DFT results

DFT (LDA) predicts that Pb₂HfSnO₆ in #12 has an E_f of -2.27 eV per atom.
DFT-PBE gives MnZnPI in Cm (+1.5% biaxial strain in the (010) plane) a theoretical band gap of 0.00 eV.
PBE+D3 predicts that BaPb₂Sb₂ in #36 (remark: doubtful: it relaxed to a cell whose proportions differ from the given one's by over 8%) has a theoretical band gap of 0.00 eV.
PET-OMat-S (machine-learned potential) predicts that NbMnFe4 in P-6m2 (+1% biaxial strain in the (0001) plane) has a strain-induced change in total energy of 1.652 meV per atom and an average in-plane stress (tensile positive) of 2.146 GPa.
DFT (LDA) gives ordered InP₀.₅As₀.₅ in #156 (-1% [0001] uniaxial strain) a volume of 26.1 Å³/atom.
DFT-PBEsol predicts that Ti3Nb3SnSb in R3 has a density of electronic states g(E) within roughly 0.2 eV on either side of the Fermi level of 1.411 states/eV per atom.
DFT-PBE predicts that Na₂AgScF₆ in #225 has a volume of 16.9 Å³/atom.
rev-vdW-DF2 predicts that B₂NP in #187 has a m_e* of 0.12 mₑ.
DFT-PBEsol gives orthorhombic MgGeN2 in Pna21 (-0.75% uniaxial strain along [001]) a longest Ge–neighbour distance in the first coordination sphere of 1.875 angstrom and an average transverse strain of 0.174 %.
EAM (force field) predicts that Co₁₀Pt₅Ni in #6 (remark: without LO-TO splitting) has an ω_max(Γ) of 297 cm-1.
MACE-MPA-0 (machine-learned potential) predicts that cesium calcium bromide in #221 (keeping the CsPbBr₃ lattice) (remark: without LO-TO splitting) has an ω_max(Γ) of 116 cm-1.
DFT (LDA) gives MnFeAgGe in #216 a net magnetization of 1.18 μB per atom.
HSE06@PBE gives TlGeI₃ in #160 a theoretical smallest direct gap of 1.300 eV.
DFT-PBEsol predicts that niobium nitride in #109 (remark: doubtful: the gap is so narrow that the bands may be inverted) has a hole effective mass m_h* harmonically averaged over directions of 0.852 mₑ.
MACE-MPA-0 (machine-learned potential) predicts that Y₂ScGaN₄ in #166 (keeping the Y₂ScInN₄ lattice) (remark: without LO-TO splitting) has an ω_max(Γ) of 529 cm-1.
optB88-vdW gives Rb2ScAgBr6 in Fm-3m (+1.5% biaxial strain in the (111) plane) a m_e* of 0.52 mₑ.
DFT-PBEsol gives InAl₂N₃ in #71 a mass density of 5.932 g/cc, a mean nearest-neighbour (NN) spacing of 2.047 angstrom, an a of 2.996 angstrom, a b-axis lattice constant of 4.329 angstrom, a unit cell dimension c of 9.100 angstrom and a mean In-site bond distance (CN = 6) of 2.227 angstrom.
GFN1-xTB (tight binding) predicts that boron nitride in #42 (-3% [010] uniaxial strain) (remark: without LO-TO splitting) has an ω_max(Γ) of 1255 cm-1. When unstrained BN (hexagonal, AA' stacking, P63/mmc) is measured, the highest zone-centre phonon is 1366 cm⁻¹ (Raman spectroscopy).
PBE+D3(BJ) predicts that PbSnP₂ in #160 has a volume of 30.5 Å³/atom.
PET-OMat-S (machine-learned potential) predicts that Ca₂CuGe in #38 has a lowest zone-centre optic mode frequency (negative when imaginary) of 94.44 cm-1.
HSE06@PBE predicts that TaNbSe₅ in #8 (+1.5% [001] uniaxial strain) has a theoretical band gap of 0.99 eV.
DFT-PBE predicts that Ag₃CuBr₄ in #166 (remark: doubtful: the gap is so narrow that the bands may be crossed or inverted) has a theoretical band gap of 0.05 eV.
DFT-PBE gives ZrCoSi₂ in #123 a theoretical band gap of 0.00 eV.
DFT (LDA) predicts that Al₅Co₂MnPtAu in #6 has a net magnetization of 0.12 μB per atom.